## Ba16O15Se (#229)
r2SCAN0 results
formation energy: -2.68 eV/atom

## Rb2SnO3 (#63)
DFT-r2SCAN results
formation energy: -1.76 eV/atom

## Mg2Ga2Ti2O9 (#165), no spin
DFT-HSE06 results
formation energy: -2.69 eV/atom

## In2SnSe (I-42d)
HSE06+D3 results
formation energy: -0.22 eV/atom

## TiW15Rh48 (#42)
DFT-r2SCAN results
formation energy: -0.31 eV/atom

## Ag2BeSiS4 (#82)
HSE06+D3 results
formation energy: -0.66 eV/atom

## Cd3Zn12VSe16 (R3m)
DFT-r2SCAN results
formation energy: -0.80 eV/atom

## Cs4KBi4 (#12)
r2SCAN+rVV10 results
formation energy: -0.52 eV/atom

## CuAg9 (#123)
DFT-r2SCAN results
formation energy: 0.03 eV/atom

## olivine-type MgAl2S4
DFT-r2SCAN results
formation energy: -1.41 eV/atom

## AlSiTe3 (#162)
r2SCAN+rVV10 results
formation energy: -0.33 eV/atom

## GaSb3O6 (#36)
DFT-r2SCAN results
formation energy: -1.43 eV/atom

## Ga2TeSe (P-6m2)
r2SCAN+rVV10 results
formation energy: -0.51 eV/atom

## Au2Sb3 (#194)
r2SCAN+D4 results
formation energy: -0.02 eV/atom

## Sr2Ge (#225), no spin
B3LYP results
formation energy: -0.69 eV/atom

## PbMg7Hg8O16 (#12)
DFT-PBEsol results
formation energy: -1.45 eV/atom

## SmFeSi (#129)
DFT-r2SCAN results
formation energy: -0.52 eV/atom

## Y2CuSb4 (C2/m)
r2SCAN+rVV10 results
formation energy: -0.79 eV/atom

## stephanite (Ag5SbS4)
r2SCANh results
formation energy: -0.21 eV/atom

## Cd2Sn2As3N (#5)
r2SCAN+rVV10 results
formation energy: -0.05 eV/atom

## Bi3Nb12WO36 (#1)
DFT-r2SCAN results
formation energy: -2.58 eV/atom

## LiCrTiO4 (#95)
r2SCAN+U results
formation energy: -2.80 eV/atom

## MgPd5Hg2 (#65)
DFT-r2SCAN results
formation energy: -0.36 eV/atom

## Zn3CoFe8O16 (#115)
r2SCAN+U results
formation energy: -1.68 eV/atom

## Ti16GaSi31 (#5)
DFT-r2SCAN results
formation energy: -0.51 eV/atom

## Ni7PdSi8 (#2)
DFT-r2SCAN results
formation energy: -0.46 eV/atom

## Rb4OI2 (#139)
DFT-r2SCAN results
formation energy: -1.48 eV/atom

## BeGeAsP (#9)
DFT-HSE06 results
formation energy: -0.29 eV/atom

## AgIn4AlSe8 (#3)
r2SCAN+rVV10 results
formation energy: -0.68 eV/atom

## rocksalt HfB (#225)
DFT-r2SCAN results
formation energy: -0.47 eV/atom
measured: HfB (phase not stated): formation enthalpy = -47 kcal/mol (298 K)

## Zn2Ni3SnO8 (C2/m)
DFT-r2SCAN results
formation energy: -1.43 eV/atom

## ScAu2 (#139)
DFT-r2SCAN results
formation energy: -0.87 eV/atom
measured: formation enthalpy = -250.2 kJ/mol (high-temperature direct synthesis calorimetry)